orthorhombic Ni₂InBi (Pmn2₁)
functional: PBEsol
a-axis length: 3.990 angstrom
length of lattice vector b: 6.434 angstrom
unit-cell edge length c: 5.280 angstrom
crystallographic density D_x: 10.81 g cm⁻³
avg. NN distance r_NN: 2.597 angstrom
shortest Ni–neighbor distance in the first coordination shell: 2.525 angstrom

MoS2, sheet, +2.4% biaxial strain in its plane
functional: non-SCC DFTB+LJ (tight binding)
lowest zone-center optical phonon frequency (negative if imaginary): 479.5 cm⁻¹

B2 ScCd
functional: r²SCAN
density of states within about 0.2 eV of the Fermi energy: 0.835 states/eV per atom
⟨v_F⟩: 4.156 10⁵ m/s
VRH shear modulus G: 37.03 GPa
isotropic Young's modulus in the Voigt–Reuss–Hill (VRH) scheme: 95.03 GPa
C11: 95.05 GPa
C12: 62.08 GPa

Ta4Cr3Pt5 (Amm2)
functional: PBE
total magnetic moment per atom: 0.00 μ_B/atom

Si2CGe (P3m1)
functional: LDA
density of states within about 0.2 eV of the Fermi energy: 0.191 states/eV per atom

orthorhombic BeCo₂O₃ (Imm2), -2% biaxial strain in the (001) plane
functional: PBE
largest O–ligand distance in the first coordination shell: 1.694 angstrom
(001) out-of-plane strain: 2.778 %

hexagonal Zn₄InGaO₇ (P6₃/mmc), +2.4% biaxial strain in the (0001) plane
functional: PBE
E(ε) − E(0): 9.911 meV atom⁻¹
avg. in-plane stress (+ = tension): 5.192 GPa

Bi₅SbTe₉, sheet
functional: PBEsol
VBM depth below vacuum: 5.26 eV

cubic Na₂O (sodium monoxide) (Pn-3m)
functional: revPBE
atomic volume: 22.1 Å3/atom
experiment: Na2O (Fm-3m): volume = 14.25 Å³/atom (diffraction)

trigonal Mo₃Si₅C₈ (P3m1)
functional: LDA
atomic volume: 11.0 Å3/atom

Mo2Co2NiSi4 (P3m1), +3% biaxial strain in the (0001) plane
functional: PBEsol
(0001) out-of-plane strain: -3.289 %

tetragonal CoAl₃ (P4/mmm), +1.6% biaxial strain in the (001) plane
functional: r2SCAN+rVV10
atomic volume: 13.9 Å3/atom

hexagonal NbMoCu₆ (P-6m2), at 2 GPa
functional: PET-MAD-S 1.6 (machine-learned potential)
atomic volume: 12.8 Å3/atom

monoclinic CuGaCl₄ (P2/m)
functional: PBE+D3(BJ)
VRH shear modulus G: 5.77 GPa
isotropic Young's modulus in the Voigt–Reuss–Hill (VRH) scheme: 15.93 GPa

monoclinic HfPtS₄ (P2/m)
functional: PBE+D3(BJ)
atomic volume: 19.8 Å3/atom

rock-salt titanium(III) nitride
functional: optB86b-vdW
density of states within about 0.2 eV of the Fermi energy: 0.425 states/eV per atom
⟨v_F⟩: 6.973 10⁵ m/s